Calculated properties

alpha-PbO2-type germanium dioxide [#60] by rigid-ion Morse (force field) => average volume per atom 9 Å^3/atom; vs measured: GeO2 (P42/mnm): volume = 9.26 Å³/atom (diffraction)